First-principles data

With HSE, we obtain for zinc-site niobium (Nb_Zn) in ZnGaInO4 [R3m, no. 160] (1 out of 4) (remark: doubtful: the moment doesn't fit the electron count, so bands are partly filled on this k-mesh) a calculated widest gap near the Fermi level of 2.764 eV, a calculated gap between filled and empty levels of 0.000 eV, a net spin moment of the cell of 2.25 μB and a largest spin moment on one atom of 1.515 μB. Experiment gives undoped ZnGaInO4 (R-3m) a band gap of 3.5 eV (single crystal). With DD-PBE0, we obtain for tin-site tantalum (Ta_Sn) in SnLa2CaO6 [R-3, no. 148] (1 out of 4) a calculated widest gap near the Fermi level of 3.988 eV, a calculated gap between filled and empty levels of 2.257 eV, a net spin moment of the cell of 1 μB and a largest spin moment on one atom of 0.554 μB. With HSE, we obtain for PbCuLuSe3 [Cmcm, no. 63] a calculated widest gap near the Fermi level of 1.874 eV and a calculated gap between filled and empty levels of 1.874 eV. With DFT-LDA, we obtain for aluminum-site selenium (Se_Al) in 2H-AlCuO2 [P6_3/mmc, no. 194] (1 out of 8) (remark: doubtful) a calculated widest gap near the Fermi level of 1.377 eV. Calculations on actinium-site hafnium (Hf_Ac) in BiAcNa2Se4 [P2/m, no. 10] (1 out of 4) with HSE yield a calculated widest gap near the Fermi level of 1.966 eV and a calculated gap between filled and empty levels of 0.000 eV. With WC, we obtain for bromine-site chlorine (Cl_Br) (site 2 of 2) in CaHBr2 [P-1, no. 2] (1 out of 16) a calculated widest gap near the Fermi level of 5.015 eV and a calculated gap between filled and empty levels of 5.015 eV. With PBEsol+D3, we obtain for selenium-site tin (Sn_Se) in SiSe2 [C2/m, no. 12] (1 out of 24) a calculated widest gap near the Fermi level of 1.633 eV and a calculated gap between filled and empty levels of 1.633 eV. As measured, undoped SiSe2 (phase not stated) has a band gap of 2.4 eV. Calculations on a neutral vacant oxygen site (Va_O) (site 1 of 4) in V2Mg2O7 [C2/c, no. 15] (44-site supercell) with HSEsol yield a calculated widest gap near the Fermi level of 2.852 eV and a calculated gap between filled and empty levels of 2.852 eV. With HSE, we obtain for a neutral Te vacancy (site 4 of 4) in HgZn3Te4 [Pm] (32-atom cell) a calculated widest gap near the Fermi level of 1.761 eV and a calculated gap between filled and empty levels of 1.761 eV. With TASK, we obtain for ordered Cd0.5Zn0.5S0.25Se0.75 [P3m1, no. 156] a calculated widest gap near the Fermi level of 2.374 eV and a calculated gap between filled and empty levels of 2.374 eV. With MS0, we obtain for scandium-site tungsten (W_Sc) in thortveitite-type Sc2Ge2O7 (1 out of 8) a calculated widest gap near the Fermi level of 3.553 eV and a calculated gap between filled and empty levels of 1.043 eV. With r2SCAN+D4, we obtain for BaZnOS [Pca21] a calculated widest gap near the Fermi level of 2.301 eV and a calculated gap between filled and empty levels of 2.301 eV. Experiment gives BaZnOS (Cmcm) a band gap of 3.9 eV (powder, diffuse reflectance).